First-principles data

r2SCAN run on Hf3SiC (Cmcm, orthorhombic) finished: shear modulus = 106 GPa, Young's modulus = 265 GPa
PBEsol run on La6As5Te (C2/m, monoclinic) finished: shear modulus = 41 GPa, Young's modulus = 102 GPa
r2SCAN run on As4S4 (arsenic monosulfide) (C2/c, monoclinic) finished: shear modulus = 3 GPa, Young's modulus = 8 GPa
r2SCAN run on ScAlO3 (scandium orthoaluminate) (R-3, rhombohedral) finished: shear modulus = 106 GPa, Young's modulus = 274 GPa; vs measured: ScAlO3 (perovskite, Pnma): shear modulus = 140 GPa (isotropic aggregate)
r2SCAN run on layered perovskite Sr2RuO4 (I4/mmm) finished: shear modulus = 78 GPa, Young's modulus = 199 GPa; vs measured: shear modulus = 66.79 GPa (single crystal, 295 K)
r2SCAN run on RbHgAs (P63/mmc) finished: shear modulus = 17 GPa, Young's modulus = 43 GPa
r2SCAN run on ScIn3S6 (R3, rhombohedral) finished: shear modulus = 30 GPa, Young's modulus = 80 GPa
r2SCAN run on LaNi2Zn3 (P6/mmm, hexagonal) finished: shear modulus = 41 GPa, Young's modulus = 108 GPa
r2SCAN run on Sc2GaTe (Cmcm, orthorhombic) finished: shear modulus = 43 GPa, Young's modulus = 107 GPa
r2SCAN+rVV10 run on K2PbO2 (potassium plumbite) (P-1, triclinic) finished: shear modulus = 14 GPa, Young's modulus = 36 GPa
r2SCAN run on LuCuS2 (P3m1, trigonal) finished: shear modulus = 40 GPa, Young's modulus = 103 GPa
r2SCAN+rVV10 run on In4As3Se (I-42m, tetragonal) finished: shear modulus = 12 GPa, Young's modulus = 32 GPa
r2SCAN run on BaThPd2P2 (P63/mmc, hexagonal) finished: shear modulus = 43 GPa, Young's modulus = 111 GPa
r2SCAN run on Pt8Ga7Sn8Sb (F-43m, cubic) finished: shear modulus = 30 GPa, Young's modulus = 82 GPa
r2SCAN run on Co2Ir (P63/mmc, hexagonal) finished: shear modulus = 117 GPa, Young's modulus = 305 GPa
r2SCAN run on LiPd2Sb2 (C2/m, monoclinic) finished: shear modulus = 35 GPa, Young's modulus = 92 GPa
r2SCAN run on LaTmO3 (Pnma, orthorhombic) finished: shear modulus = 74 GPa, Young's modulus = 192 GPa
r2SCAN run on TiNiIr2 (P4/mmm, tetragonal) finished: shear modulus = 155 GPa, Young's modulus = 394 GPa
r2SCAN+rVV10 run on ZrNi4As2 (P42/mnm) finished: shear modulus = 75 GPa, Young's modulus = 199 GPa
r2SCAN+rVV10 run on RbSb (P21/c, monoclinic) finished: shear modulus = 7 GPa, Young's modulus = 17 GPa
r2SCAN run on NiRhAl2 (P4/mmm, tetragonal) finished: shear modulus = 90 GPa, Young's modulus = 234 GPa
r2SCAN+rVV10 run on h-TiAl2 finished: shear modulus = 91 GPa, Young's modulus = 217 GPa
r2SCAN run on Ni2Rh13 (P-1, triclinic) finished: shear modulus = 145 GPa, Young's modulus = 367 GPa
PBEsol run on PrNb2Ir2 (I4/mmm, tetragonal) finished: shear modulus = 56 GPa, Young's modulus = 150 GPa
r2SCAN run on BaRu2O8 (C2/m, monoclinic) finished: shear modulus = 11 GPa, Young's modulus = 31 GPa
r2SCAN+U run on MgFeSiO4 (Pnma, orthorhombic) finished: shear modulus = 68 GPa, Young's modulus = 175 GPa
r2SCAN+rVV10 run on ordered BaGe0.5Si1.5O5 (P21, monoclinic) finished: shear modulus = 34 GPa, Young's modulus = 85 GPa